PET-OMat-S (machine-learned potential) predicts that RhNi6AgAl8 (#65) has an average volume per atom of 12.7 Å³/atom.

EAM (force field) gives Co4PtNi4 (#139) (+2.4% [100] uniaxial strain) an average volume per atom of 11.3 Å³/atom.

PET-OMat-S (machine-learned potential) predicts that Y7LuC3N (#160) (at a pressure of 1.5 GPa) has an average volume per atom of 21.6 Å³/atom.

r2SCAN predicts that Sn3PbSe2Te2 (#42) has an average volume per atom of 31.4 Å³/atom.

PBEsol predicts that Nb4RuCo4Ni (#123) has an average volume per atom of 13.5 Å³/atom.

SevenNet-l3i5 (machine-learned potential) predicts that Sn4CGe3 (#156) has an average volume per atom of 26.0 Å³/atom.

PBEsol predicts that corundum-type In2S3 (+0.75% [0001] uniaxial strain) has an average volume per atom of 22.0 Å³/atom. As measured, unstrained In2S3 (R-3c) has a volume of 21.83 Å³/atom (diffraction).

SevenNet-0 (machine-learned potential) predicts that Fe7Pt2Co5 (#123) (at a pressure of 6 GPa) has an average volume per atom of 11.1 Å³/atom.

MACE-MPA-0 (machine-learned potential) predicts that Zr6MnNi (#139) has an average volume per atom of 19.8 Å³/atom.

EAM (force field) gives Zr4AuCu (#97) an average volume per atom of 20.6 Å³/atom.

HSE06 predicts that C4H12I4N2 (#2) (at a pressure of 3 GPa) has an average volume per atom of 12.8 Å³/atom. In the lab, C4H12I4N2 (P-1) at ambient pressure shows a volume of 14.74 Å³/atom (295 K, diffraction).

HSE06 predicts that YTaN2O (Pmc21) (at 10 GPa) has an average volume per atom of 11.9 Å³/atom.

HSE06 gives Fe4Ir2GaSi (P-4m2) an average volume per atom of 13.1 Å³/atom.

r2SCAN predicts that Sr3Ga2Cu2O5Se2 (#139) has an average volume per atom of 15.0 Å³/atom.

MACE-MPA-0 (machine-learned potential) gives RuCo3Ag (#160) an average volume per atom of 13.1 Å³/atom.

PBEsol predicts that TlInSe (#12) has an average volume per atom of 28.2 Å³/atom.